Calculated properties

PBE predicts that In (indium metal) [Pm-3m] (remark: doubtful) has a volume per atom of 29.0 Å³/atom. In experiments on In (I4/mmm), the volume is 26.14 Å³/atom (diffraction).
PBEsol gives hcp Re [P63/mmc] a volume per atom of 14.6 Å³/atom. Measurements on it find a volume of 14.71 Å³/atom (diffraction).